Simulation summary

| crystal | symmetry | method | remark | V/N [Å3/atom] | expt. |
|---|---|---|---|---|---|
| elpasolite FeNaCs₂Cl₆ | - | DFT (PBE) | - | 29 | volume 27.64 Å³/atom (300 K, diffraction) |
| AlB2-type LuB₂ | - | hybrid DFT (HSE06) | - | 11 | volume 11.26 Å³/atom (diffraction) |
| chalcopyrite ZnGeP2 | I-42d | PBE0 | - | 20 | volume 20.05 Å³/atom (diffraction) |
| ICl | P2₁/c | rVV10 | - | 34 | volume 35.72 Å³/atom (diffraction) |
| CuBaSeF | P4/nmm | rVV10 | - | 21 | - |
| VNa₃B₆O₁₃ | P2₁2₁2₁ | hybrid DFT (HSE06) | it relaxed far from the starting structure | 11 | volume 10.77 Å³/atom (273 K, diffraction) |
| half-Heusler SnCoTi | - | r2SCAN+rVV10 | - | 17 | volume 17.97 Å³/atom (diffraction) |
| Pb | Fm-3m | rev-vdW-DF2 | - | 31 | volume 30.33 Å³/atom (diffraction) |
| α-TeO₂ | - | MS2 | - | 15 | volume 14.66 Å³/atom (diffraction) |
| CuLaOS | P4/nmm | DFT (PBE) | - | 17 | volume 17.00 Å³/atom (diffraction) |
| orthopyroxene MnGeO₃ | - | r2SCAN+U | - | 12 | volume 12.20 Å³/atom (diffraction) |
| h-MnLuO₃ | P6₃cm | BLYP | - | 12 | volume 12.04 Å³/atom (diffraction) |
| Rh₃Ce | Pm-3m | DFT (PBEsol) | - | 16 | volume 16.28 Å³/atom (diffraction) |
| chalcopyrite AlAgS₂ | - | DFT (r2SCAN) | - | 21 | volume 20.80 Å³/atom (diffraction) |
| Mo₂Bi₂O₉ | P2₁/c | revTPSS | - | 15 | volume 14.81 Å³/atom (diffraction) |
| Cr23C6 | Fm-3m | OFR2 | - | 10 | volume 10.41 Å³/atom (diffraction) |
| LaSbS₂Br₂ | P2₁/c | r2SCAN0 | - | 30 | volume 28.48 Å³/atom (diffraction) |
| Ta₄Na₂O₁₁ | R-3c | RPBE | - | 13 | volume 11.92 Å³/atom (293 K, diffraction) |
| CaZnOS | P63mc | B3LYP | - | 18 | - |
| BaPdI₄O₁₂ | P1 | AM05 | - | 17 | volume 16.60 Å³/atom (293 K, diffraction) |
| V₂ZnBa₂O₈ | P2₁/c | MS2 | - | 15 | volume 15.12 Å³/atom (diffraction) |
| LiEuPSe4 | Ama2 | optB86b-vdW | - | 25 | - |
| CoSn-type PbRh | - | MACE-MPA-0 (a learned potential that was trained on PBE), at its own relaxed structure and not DFT's | - | 22 | volume 20.61 Å³/atom (diffraction) |
| rock-salt TiC | - | PBE+D3 | - | 10 | volume 10.13 Å³/atom (diffraction) |
| farringtonite Mg₃P₂O₈ | - | DFT (PBEsol) | - | 12 | volume 12.24 Å³/atom (296 K, diffraction) |
| gamma-CuTi-type AgTi | - | DFT (PBEsol) | - | 17 | AgTi (P4/mmm): volume 17.17 Å³/atom (diffraction) |
| Laves phase CsBi2 | Fd-3m | RPBE | - | 42 | - |
| Ba₄B₁₁O₂₀F | Cmc2₁ | PBE0 | - | 12 | volume 12.04 Å³/atom (296 K, diffraction) |
| Ni₂TmB₂C | I4/mmm | PBE0 | - | 10 | - |
| B2 RhHo | - | BEEF-vdW | - | 20 | volume 19.44 Å³/atom (diffraction) |
| antifluorite Be₂B | - | r2SCAN+rVV10 | - | 8 | volume 8.49 Å³/atom (diffraction) |
| L12 Al₃Sc | - | DFT (r2SCAN) | - | 17 | - |